First-principles data

r2SCAN run on lanthanum gallium oxide [Imma, no. 74] finished: highest polar longitudinal frequency = 669 cm-1
HSE06 + SOC run on BiPtSbO6 [P-31c, no. 163], electron carriers finished: Seebeck coefficient at 600 K (doping 1e+18 per cm³) = -701 μV/K, Seebeck coefficient at 600 K (doping 1e+19 per cm³) = -503 μV/K, Seebeck coefficient at 600 K (doping 1e+20 per cm³) = -307 μV/K, Seebeck coefficient at 600 K (doping 1e+21 per cm³) = -122 μV/K
r2SCAN run on Ta2O5 [Pmmn] finished: strongest Raman line = 51 cm-1, strongest Raman line percent of area = 34, strongest Raman line efficiency = 2600 ×10⁻⁹ per cm per sr, total Raman efficiency = 7600 ×10⁻⁹ per cm per sr, mean electronic permittivity = 4.71; vs measured: Ta2O5 (phase not stated): electronic permittivity 4.84 (from refractive index squared)
r2SCAN run on dipotassium dimolybdate [P-1, no. 2] finished: mean phonon frequency (K) = 121 cm-1, mean phonon frequency (Mo) = 279 cm-1, mean phonon frequency (O) = 436 cm-1
r2SCAN run on Al5P3Se3 [Pmm2, no. 25], 300 K finished: frequency below which heat is carried in 100 nm grains (50%) = 98 cm-1, frequency below which heat is carried in 100 nm grains (90%) = 200 cm-1
r2SCAN+rVV10 run on GaPSe3S [P1, no. 1] (remark: without LO-TO splitting) finished: highest zone-center phonon frequency = 510 cm-1
r2SCAN+rVV10 run on NH4CdCl3 [Pnma, no. 62] finished: formation energy = -0.95 eV/atom
r2SCAN run on dilithium cuprate [Immm, no. 71] finished: formation energy = -1.55 eV/atom; vs measured: formation enthalpy -778.2 kJ/mol (powder, 298 K, oxide melt drop solution calorimetry)
r2SCAN+rVV10 run on BiInS2 [C2/m, no. 12] (remark: may be too low, without LO-TO splitting) finished: highest phonon frequency = 330 cm-1
r2SCAN run on CdGa4As4S [R3m, no. 160], 300 K finished: cubic forces at classical thermal displacements percent of harmonic = 17, four phonon percent of heat carrying phonons scattering = 12, tunnelling percent of conductivity = 1
r2SCAN+rVV10 run on Ca3Cu2O4Br2 [I4/mmm], at 600 K finished: frequency below which heat is carried in 100 nm grains (50%) = 120 cm-1, frequency below which heat is carried in 100 nm grains (90%) = 485 cm-1
r2SCAN run on dirubidium carbonate [P21/c, no. 14] finished: isochoric specific heat at 298 K = 0.471 J/(g K)
r2SCAN run on sodium wolframate [Fd-3m, no. 227] finished: highest phonon frequency = 942 cm-1, mean phonon frequency = 345 cm-1, Debye temperature of the mean phonon frequency = 662 K, widest phonon gap = 422 cm-1, zero point energy = 64.2 meV/atom, isochoric specific heat at 298 K = 0.463 J/(g K)
r2SCAN run on Ag3WO3F3 [R3, no. 146] (remark: signs depend on the cell's orientation) finished: Pockels coefficient (r33) = 7.06 pm/V, Pockels coefficient (r51) = -3.59 pm/V, Pockels coefficient (r22) = 2.38 pm/V, Pockels coefficient (r13) = 1.47 pm/V, Pockels coefficient (r11) = -0.70 pm/V, Pockels coefficient (r41) = 0.62 pm/V
r2SCAN run on CaRhIn [Pnma, no. 62] finished: superconducting temperature at other mu star (0.10) = 0.00 K, superconducting temperature at other mu star (0.16) = 0.00 K
r2SCAN+U run on Sr6YFe(BO3)6 [R-3, no. 148] finished: rms displacement along one axis at 298 K (Sr) = 0.084 Å, rms displacement along one axis at 298 K (Y) = 0.073 Å, rms displacement along one axis at 298 K (Fe) = 0.070 Å, rms displacement along one axis at 298 K (B) = 0.077 Å, rms displacement along one axis at 298 K (O) = 0.092 Å
r2SCAN run on ScMo2O7F [P2/c, no. 13], 300 K finished: cubic forces at classical thermal displacements percent of harmonic = 15, four phonon percent of heat carrying phonons scattering = 8, tunnelling percent of conductivity = 12
r2SCAN run on CaNi2Zn3 [P6/mmm] finished: plasma energy (a) = 3.6 eV, plasma energy (c) = 6.2 eV
r2SCAN run on samarium oxysulfide [P-3m1, no. 164], 600 K finished: lattice thermal conductivity within one 100 nm grain (a) = 5.4 W/(m K), lattice thermal conductivity within one 100 nm grain (b) = 5.4 W/(m K), lattice thermal conductivity within one 100 nm grain (c) = 3.0 W/(m K)
r2SCAN run on BaNdGaO4 [P212121, no. 19], 300 K finished: lattice thermal conductivity (a) = 2.8 W/(m K), lattice thermal conductivity (b) = 2.6 W/(m K), lattice thermal conductivity (c) = 2.8 W/(m K)
r2SCAN run on Zr2Ni2InBi [I-42d] finished: rms displacement at 298 K (Zr, c) = 0.067 Å, rms displacement at 298 K (Zr, perpendicular to c) = 0.067 Å, rms displacement at 298 K (Ni, c) = 0.071 Å, rms displacement at 298 K (Ni, perpendicular to c) = 0.071 Å, rms displacement at 298 K (In, c) = 0.069 Å, rms displacement at 298 K (In, perpendicular to c) = 0.071 Å
r2SCAN+U and HSE06 run on Mn2FeNbO6 [R3] finished: strongest infrared line = 334 cm-1, strongest infrared line's intensity = 3522 km/mol, total infrared intensity = 12250 km/mol, highest polar longitudinal frequency = 771 cm-1
r2SCAN run on delafossite YCuO2 [R-3m, no. 166] finished: electronic permittivity = 4.63, ionic permittivity = 5.71, refractive index = 2.15, birefringence = 0.157, reflectance below the gap = 0.134, electronic polarisability = 8.01 Å³ per formula unit
r2SCAN run on wollastonite-2M (monocalcium silicate), 300 K finished: lattice thermal conductivity within one 100 nm grain (a) = 2.9 W/(m K), lattice thermal conductivity within one 100 nm grain (b) = 4.1 W/(m K), lattice thermal conductivity within one 100 nm grain (c) = 2.5 W/(m K)